Simulation summary

* ordered Mg$_{0.5}$Zn$_{0.5}$O in P3m1: rigid-ion Morse (force field) (remark: without LO-TO splitting) ω$_{max}$(Γ) 637 1/cm
* Hf$_{3}$SiO$_{8}$ in P$\bar{4}$3m, on the lattice of Hf3TiO8: HSE06 calculated E$_{g}$ (direct) 5.820 eV
* nickel monoaluminide in Pnma: PET-OMat-S (machine-learned potential) V/N 12.2 Å³ per atom [lab value: NiAl (Pm-3m): volume = 11.96 Å³/atom (diffraction)]
* lead selenide, sheet, +1% biaxial strain in its plane: HSE06 calculated VBM–CBM gap 1.75 eV
* GaB7N8 in Imm2: rev-vdW-DF2 orientationally averaged effective hole mass (harmonic average) 0.806 mₑ
* InGaSb2 in Cm: PET-MAD-S 1.6 (machine-learned potential) ΔE$_{f}$ 0.01 eV/atom
* KLaZr$_{2}$O$_{6}$ in I$\bar{4}$2m, +2.4% biaxial strain in the (001) plane, other dimensions held: HSE06@PBE calculated VBM–CBM gap 5.37 eV
* Ge$_{2}$N$_{2}$O in Imm2, +1.5% uniaxial strain along [010]: HSE06@PBE calculated E$_{g}$ (direct) 4.037 eV
* ScGa$_{2}$AlN$_{4}$ in P$\bar{4}$2m: PBE (remark: without LO-TO splitting) ω$_{max}$(Γ) 680 1/cm
* Mn3Fe5 in Cmm2: PBEsol net magnetic moment μ 1.63 μB per atom
* ordered InSe$_{0.75}$S$_{0.25}$ in P3m1, P3m1 order with 0% unlike pairs: optB88-vdW (remark: doubtful: it includes the strain energy of another functional's geometry) energy per atom referenced to the P3m1-ordered phase with 17% unlike pairs -0.290 meV per atom
* ordered Sn$_{0.2}$Si$_{0.8}$ in C2/m, on the lattice of GeSi4: revTPSS density of states within about 0.2 eV of the Fermi energy 0.102 states/eV per atom
* SbNiO$_{3}$ in R3: PBE B$_{0}$ 144 GPa
* FeRhPd$_{2}$ in Fm$\bar{3}$m, on the lattice of FeCoPd2: BLYP density of states within about 0.2 eV of the Fermi energy 1.451 states/eV per atom, avg. Fermi velocity v$_{F}$ 2.506 10⁵ m/s, spin polarization around the Fermi energy -11.07 %, maximum spin magnetic moment on a single atom 3.132 Bohr magnetons
* ordered Na$_{2}$S$_{0.5}$Se$_{0.5}$ in P4/mmm, -1% biaxial strain in the (001) plane: AM05 calculated VBM–CBM gap 2.33 eV
* CoNi2Ag3 in Cm: r2SCAN density of states within about 0.2 eV of the Fermi energy 0.732 states/eV per atom, spin polarization around the Fermi energy -57.73 %, maximum spin magnetic moment on a single atom 1.973 Bohr magnetons